PW91 predicts that ZnKAs in P63/mmc, hexagonal has a calculated lowest direct band-gap energy E_dir of 0.422 eV.

HSE06@PBE gives CuAu-type In0.5Ga0.5P a calculated lowest direct band-gap energy E_dir of 1.766 eV. As measured, In0.5Ga0.5P (alloy, F-43m) has a band gap of 1.9 eV (295 K).

GW (G0W0 from LDA) predicts that rock-salt SrTe in Fm-3m has a calculated lowest direct band-gap energy E_dir of 3.578 eV. Measurements on it find a smallest direct gap of 3.6 eV (optical spectroscopy).

GW (G0W0 from PBE) gives Rb2Te (rubidium telluride) in Fm-3m, cubic (lattice fixed to that of Rb2Se) a calculated lowest direct band-gap energy E_dir of 4.091 eV.